Calculated properties

- LaCuOS (lanthanum copper oxysulfide) (#129): revPBE+D3 cell length a 3.942 Å, lattice parameter c 8.325 Å; vs experimental value: a = 3.996, c = 8.517 Å (diffraction)
- Eu$_{3}$In$_{2}$P$_{4}$ (#58): r2SCAN+rVV10 cohesive energy 4.02 eV per atom
- KF (potassium fluoride) (#225): HSEsol Debye temp. 337 K; vs experimental value: Debye temperature = 332.8 K (NaCl structure, from elastic constants, near 0 K)
- SmAlO3 (Pnma): rVV10 ΔE$_{f}$ -3.48 eV per atom; vs experimental value: formation enthalpy = -1790 kJ/mol (perovskite, 298 K)
- ilmenite (iron titanium trioxide): revPBE volume 10.8 Å³/atom; vs experimental value: volume = 10.53 Å³/atom (diffraction)
- C14 YOs2 (P63/mmc): vdW-DF2 ΔE$_{f}$ -0.43 eV per atom; vs experimental value: formation enthalpy = -74.4 kJ/mol (powder, direct synthesis calorimetry at 1473 K)
- EuIrGe$_{3}$ (#107): vdW-DF2 ΔE$_{f}$ -0.48 eV per atom
- HoVO$_{4}$ (holmium vanadate) (#141): HSEsol polycrystalline shear modulus G 58.0 GPa, isotropic modulus of elasticity E 155 GPa, ν (polycrystalline) 0.333, elastic constant C$_{11}$ 280 GPa, elastic constant C$_{12}$ 54.7 GPa, elastic constant C$_{13}$ 95.8 GPa; vs experimental value: C11 = 246.4 GPa
- rock salt barium monoselenide (#225): MS2 bulk modulus K 39 GPa; vs experimental value: bulk modulus = 36 GPa (rock-salt)
- otavite (cadmium(II) carbonate): optB86b-vdW volume 11.6 Å³/atom; vs experimental value: volume = 11.39 Å³/atom (diffraction)
- Tl$_{4}$Ta$_{2}$S$_{11}$ (#2): HSEsol calculated band gap 2.13 eV
- MgCu$_{2}$ Laves phase: r2SCAN+D3 volume 13.7 Å³/atom; vs experimental value: volume = 14.42 Å³/atom (diffraction)
- BaCrO$_{4}$ (barium chromate(VI)) (#62): SCAN ΔE$_{f}$ -2.62 eV per atom; vs experimental value: formation enthalpy = -1446 kJ/mol (298 K)
- rock-salt AgCl (Fm-3m), on the r2SCAN structure: LC-ωPBE calculated smallest direct gap 9.93 eV; vs experimental value: smallest direct gap = 5.15 eV
- Cs$_{2}$CO$_{3}$ (dicesium carbonate) (#14): PBE ΔE$_{f}$ -1.74 eV per atom; vs experimental value: formation enthalpy = -1.963 eV/atom (298 K)
- MnP-type platinum monogermanide (#62): HSE06+D3 volume 15.6 Å³/atom; vs experimental value: volume = 16.08 Å³/atom (diffraction)